- BP [#225]: DFT-PBEsol volume per atom 9.9 Å3/atom; vs experimental value: BP (F-43m): volume 11.68 Å³/atom (diffraction)
- AlInAsSb [#156]: PET-OMAD-S (machine-learned potential) volume per atom 28.6 Å3/atom
- delafossite InAgO2 [#166], at 5 GPa: PET-OMAD-S (machine-learned potential) volume per atom 14.1 Å3/atom; vs experimental value: InAgO2 (R-3m) at ambient pressure: volume 14.63 Å³/atom (diffraction)
- hexagonal LiO [#194], at 1.5 GPa: BLYP+D3(BJ) volume per atom 7.7 Å3/atom; vs experimental value: LiO (P63/mmc) at ambient pressure: volume 8.47 Å³/atom (diffraction)
- CsIn intermetallic [#227]: DFT (r2SCAN) volume per atom 39.8 Å3/atom
- zirconium titanium oxide ZrTi3O8 [#21]: DFT-PBE volume per atom 12.4 Å3/atom
- SnSi3 [P3m1]: PET-OMAD-S (machine-learned potential) volume per atom 23.3 Å3/atom
- 3C-SiC [#216], (110) plane strained biaxially by +3%: DFT-PBEsol volume per atom 10.9 Å3/atom; vs experimental value: unstrained SiC (F-43m): volume 10.35 Å³/atom (diffraction)
- Li2PdAl [F-43m]: PET-OMAD-S (machine-learned potential) volume per atom 13.7 Å3/atom; vs experimental value: volume 13.72 Å³/atom (diffraction)
- Al2PAs [#115]: DFT-PBE volume per atom 22.2 Å3/atom
- dolomite (MgCaC2O6), (0001) plane strained biaxially by -2%: PET-OMat-S (machine-learned potential) volume per atom 10.8 Å3/atom; vs experimental value: unstrained MgCaC2O6 (R-3): volume 10.69 Å³/atom (diffraction)
- hcp Re [#194], at 4 GPa: DFT-PBE volume per atom 14.8 Å3/atom; vs experimental value: Re (P63/mmc) at ambient pressure: volume 14.71 Å³/atom (diffraction)